We ran SCAN on MnTi₂B₆ (No. 166) and found that its N(E) within ~0.2 eV of E_F is 0.331 states/eV per atom, its near-E_F spin polarization is 63.52 % and its largest local magnetic moment (spin contribution) is 2.963 Bohr magnetons.
We ran HSE06+D3(BJ) on Ti₃Se₄Te₂ (No. 156) (lattice parameters set to Hf₃Se₄Te₂ values) and found that its N(E) within ~0.2 eV of E_F is 0.192 states/eV per atom.
When ZnNb₂C (No. 194) (+2% (101̄0) biaxial strain, out-of-plane dimension fixed) is calculated with PBEsol, the N(E) within ~0.2 eV of E_F is 0.402 states/eV per atom, the strain-induced change in total energy is 13.60 meV per atom and the average in-plane stress (tensile positive) is 7.194 GPa.
When Ba2SrRuO6 (R-3) is calculated with AM05 (remark: not the ground state), the N(E) within ~0.2 eV of E_F is 0.569 states/eV per atom, the near-E_F spin polarization is 85.59 % and the largest local magnetic moment (spin contribution) is 1.216 Bohr magnetons.
When Cu₂PtFe (No. 99) is calculated with r2SCAN+rVV10, the N(E) within ~0.2 eV of E_F is 0.475 states/eV per atom, the mean carrier speed at the Fermi energy is 5.488 10⁵ m/s, the near-E_F spin polarization is -40.24 % and the largest local magnetic moment (spin contribution) is 3.171 Bohr magnetons.
We ran r2SCAN on VMoNbS6 (Cm) (+2% biaxial strain in the (001) plane, other dimensions held) and found that its N(E) within ~0.2 eV of E_F is 0.417 states/eV per atom.
When Co₂LaB₂ (No. 139) (P = 6 GPa) is calculated with LDA, the N(E) within ~0.2 eV of E_F is 0.409 states/eV per atom.
As measured, unstrained GaCo4Y (alloy, P6/mmm) has an ordered moment of 1.6 μB (for Co, 2 K, powder neutron diffraction). When GaCo₄Y (No. 216) (uniaxial [001] strain of -1%) is calculated with rMS-RPBEl, the N(E) within ~0.2 eV of E_F is 1.105 states/eV per atom, the near-E_F spin polarization is -49.12 %, the largest local magnetic moment (spin contribution) is 1.257 Bohr magnetons, the strain-induced change in total energy is 0.055 meV per atom and the uniaxial stress (tension positive) is -0.068 GPa.
We ran rSCAN on In₂Sc (No. 191) and found that its N(E) within ~0.2 eV of E_F is 0.453 states/eV per atom and its mean carrier speed at the Fermi energy is 5.160 10⁵ m/s.
We ran HISS on Cu5ZnAl2 (Cmmm) and found that its N(E) within ~0.2 eV of E_F is 0.170 states/eV per atom.
We ran HSEsol on GeSi₆C (No. 160) and found that its N(E) within ~0.2 eV of E_F is 0.022 states/eV per atom.
We ran r2SCAN+SOC on MoW3 (Immm) (+1% biaxial strain in the (010) plane) and found that its N(E) within ~0.2 eV of E_F is 0.419 states/eV per atom, its mean carrier speed at the Fermi energy is 7.180 10⁵ m/s, its strain-induced change in total energy is 5.393 meV per atom and its average in-plane stress (tensile positive) is 5.242 GPa.